{"formula": "Nb3Rh", "sg": "Pm-3n", "xc": "PBE", "bulk elastic modulus [GPa]": 203}
{"formula": "Hg₂Gd₆N", "sg": "P4/mmm", "xc": "r2SCAN", "bulk elastic modulus [GPa]": 61}
{"formula": "InNaTe₂", "sg": "Ibam", "xc": "r2SCAN+rVV10", "bulk elastic modulus [GPa]": 23}
{"formula": "AlInTe₃", "sg": "Cm", "xc": "r2SCAN", "bulk elastic modulus [GPa]": 15}
{"formula": "AlNaGe", "sg": "P4/nmm", "xc": "r2SCAN", "bulk elastic modulus [GPa]": 42}
{"formula": "RuMg₃", "sg": "Pm-3m", "xc": "r2SCAN", "bulk elastic modulus [GPa]": 70}
{"formula": "PaP2", "sg": "P4/nmm", "xc": "r2SCAN", "bulk elastic modulus [GPa]": 129}
{"formula": "RbAuTe", "sg": "Pnma", "xc": "r2SCAN+rVV10", "bulk elastic modulus [GPa]": 16}
{"formula": "ZnBe₅Zr₃", "sg": "P-6m2", "xc": "r2SCAN", "bulk elastic modulus [GPa]": 122}
{"formula": "vanadium(III) oxyfluoride", "sg": "P2₁3", "xc": "PBE", "bulk elastic modulus [GPa]": 173}
{"formula": "Rh2GaBi", "sg": "P63/mmc", "xc": "r2SCAN", "bulk elastic modulus [GPa]": 148}
{"formula": "Ti₃B₈P₆", "sg": "P-3m1", "xc": "PBE", "bulk elastic modulus [GPa]": 173}
{"formula": "LaHf2N3", "sg": "P-3m1", "case": "no spin", "xc": "r2SCAN", "bulk elastic modulus [GPa]": 203}
{"formula": "Ni₂NaP", "sg": "P6₃/mmc", "xc": "r2SCAN", "bulk elastic modulus [GPa]": 63}
{"formula": "La2Rh3Si", "sg": "R-3m", "case": "no spin", "xc": "r2SCAN", "bulk elastic modulus [GPa]": 134}
{"formula": "La2Pd2Pb", "sg": "P4/mbm", "xc": "r2SCAN", "bulk elastic modulus [GPa]": 76}
{"formula": "WNbC₂", "sg": "P-6m2", "xc": "PBE", "bulk elastic modulus [GPa]": 321}
{"formula": "ReTaSc₂C₄", "sg": "Immm", "xc": "PBE", "bulk elastic modulus [GPa]": 224}
{"formula": "potassium niobate", "sg": "Amm2", "xc": "r2SCAN+rVV10", "bulk elastic modulus [GPa]": 141, "experiment": "bulk modulus = 142 GPa (high-pressure X-ray diffraction)"}
{"formula": "Re3PS3", "sg": "R-3", "xc": "r2SCAN", "bulk elastic modulus [GPa]": 58}
{"formula": "ι-Ce₇O₁₂", "xc": "r2SCAN", "bulk elastic modulus [GPa]": 146}
{"formula": "PtIrV₆", "sg": "Pm-3", "xc": "r2SCAN", "bulk elastic modulus [GPa]": 247}
{"formula": "PdK₂C₄", "sg": "P-3m1", "xc": "r2SCAN", "bulk elastic modulus [GPa]": 35}
{"formula": "Ga₂Eu", "sg": "P6₃/mmc", "xc": "r2SCAN", "bulk elastic modulus [GPa]": 53}
{"formula": "Al₂NiCo", "sg": "P4/mmm", "xc": "r2SCAN", "bulk elastic modulus [GPa]": 175}
{"formula": "Ni₄Sc₃Si₄", "sg": "Immm", "xc": "PBE", "bulk elastic modulus [GPa]": 141}
{"formula": "MnP-type iridium monosilicide", "sg": "Pnma", "xc": "PBE", "bulk elastic modulus [GPa]": 210}
{"formula": "Tl4HgTe3", "sg": "Iba2", "xc": "r2SCAN+rVV10", "bulk elastic modulus [GPa]": 25}
{"formula": "LaOI", "sg": "P4/nmm", "xc": "r2SCAN+rVV10", "bulk elastic modulus [GPa]": 32}
{"formula": "Os₄NdB₄", "sg": "P4₂/n", "xc": "PBE", "bulk elastic modulus [GPa]": 257}
{"formula": "EuAg₂TlTe₄", "sg": "P4mm", "xc": "r2SCAN+rVV10", "bulk elastic modulus [GPa]": 39}
{"formula": "zircon (ZrSiO₄)", "xc": "PBE", "bulk elastic modulus [GPa]": 204, "experiment": "bulk modulus = 223.9 GPa (zircon, 298 K, adiabatic)"}